Computed values

Crystal & Symmetry & Functional & Volume [Å³ per atom] & experiment \\
\hline
zinc-blende BP & F-43m & DFT (PBEsol) & 11.5 & volume = 11.68 Å³/atom (diffraction) \\
VTaMoRu & No. 99 & r2SCAN meta-GGA & 15.1 & - \\